Computed values

GdRhTe (Pnma) was studied in r2SCAN+rVV10, where its bulk modulus equals 104 GPa.

Cd15Be8AuO24 (P1) was studied in DFT-HSE06, where its calculated band gap equals 1.61 eV.

ZnSnN<sub>2</sub> (P3m1) was studied in DFT-r2SCAN, where its net magnetic moment equals 0.00 μB per atom.

Zr<sub>8</sub>N<sub>5</sub> (R-3m) was studied in DFT-r2SCAN, where its bulk modulus equals 186 GPa.

Within DFT-r2SCAN, TiPtGa (P6<sub>3</sub>/mmc) is found to have a density of 11.32 g/cm³, an energy above competing phases of 17 meV/atom, a cohesive energy of 5.29 eV/atom and a states at Fermi level of 0.43 per eV per atom.

Within DFT-r2SCAN, La<sub>4</sub>Ge<sub>7</sub> (C222<sub>1</sub>) is found to have a volume of 24.7 Å³ per atom.

Cs<sub>2</sub>AgTaTe<sub>4</sub> (Fddd) was studied in an optimally tuned hybrid (PBE-based, with a spin-orbit correction), where its calculated excess of the least direct gap over the band gap, by the optimally tuned hybrid equals 0.18 eV.

A (10-1)-oriented surface of Mg<sub>4</sub>ZrTi<sub>5</sub>O<sub>16</sub> (Cm) was studied in DFT-r2SCAN, where its surface energy equals 1.14 J/m².

The (110) surface of ZrNbN2 (P4/mmm) was studied in DFT-r2SCAN, where its work function equals 2.56 eV.

Within DFT-r2SCAN, CdZn<sub>4</sub>Se<sub>5</sub> (I-4m2) is found to have an electronic permittivity by r2SCAN of 6.47.

A (110)-oriented surface of Ni<sub>2</sub>GaGe<sub>3</sub> (C222<sub>1</sub>) (no spin) was studied in DFT-r2SCAN, where its surface energy equals 1.11 J/m².

Sr3Ag8 (Immm) was studied in DFT-r2SCAN, where its volume equals 25.1 Å³ per atom.

Cd<sub>4</sub>Te<sub>2</sub>SeS (I-4) was studied in DFT-r2SCAN, where its electronic permittivity by r2SCAN equals 6.84.

RbCu<sub>2</sub>TaSe<sub>4</sub> (Ama2) was studied in DFT-r2SCAN, where its volume equals 27.0 Å³ per atom. When it is measured, the volume is 26.66 Å³/atom (diffraction).

Within DFT-r2SCAN, Hg<sub>8</sub>Bi (I4/mmm) is found to have a density of 12.60 g/cm³, a cohesive energy of 0.61 eV/atom and a states at Fermi level of 0.35 per eV per atom.

A (113)-oriented surface of Er<sub>2</sub>FeGa<sub>8</sub> (P4/mmm) was studied in DFT-r2SCAN, where its surface energy equals 1.13 J/m².

A (001)-oriented surface of KMnAs (P4/nmm) was studied in r2SCAN+rVV10, where its surface energy equals 0.22 J/m².

LiH<sub>2</sub>SeI (P2<sub>1</sub>) was studied in optB86b-vdW, where its density equals 3.09 g/cm³ and its energy above competing phases equals 44 meV/atom.

Sc<sub>2</sub>Mn<sub>3</sub>Ir (C2/m) was studied in DFT-r2SCAN, where its formation energy equals -0.47 eV per atom.

Mg<sub>24</sub>Zn<sub>4</sub>Ni<sub>3</sub>SnO<sub>32</sub> (I4/mmm) was studied in a learned potential, harmonic, on a structure that the potential relaxed and DFT didn't, where its lowest optical phonon at Γ (negative if imaginary) by a learned potential equals 128 cm⁻¹, its highest phonon at Γ without the LO shift by a learned potential equals 633 cm⁻¹, its lowest phonon among the waves that double the cell (negative if imaginary) by a learned potential equals 96 cm⁻¹, its most imaginary phonon (negative, or 0 if there is none) by a learned potential equals 0 cm⁻¹, its top of the phonon spectrum by a learned potential equals 668 cm⁻¹ and its mean phonon frequency by a learned potential equals 368 cm⁻¹.

Within DFT-r2SCAN, a boron interstitial defect (B<sub>i</sub>) in Hf<sub>3</sub>ZrN<sub>2</sub> (C2/m) is found to have a binding energy of one added B atom of 1.09 eV, a volume that one added B atom takes up of 4.5 Å³ and a change of the cell's net moment with one B atom added of 0.00 μB.

Cu<sub>7</sub>Cr<sub>8</sub>SbO<sub>32</sub> (P-1) was studied in r2SCAN+U, where its formation energy equals -1.40 eV per atom.

AgNiF<sub>3</sub> (Cmcm) was studied in DFT-HSE06, where its calculated least direct gap equals 3.97 eV.

Within DFT-r2SCAN, Li<sub>3</sub>Ir<sub>2</sub>Al<sub>3</sub> (R3m) is found to have a volume of 13.4 Å³ per atom.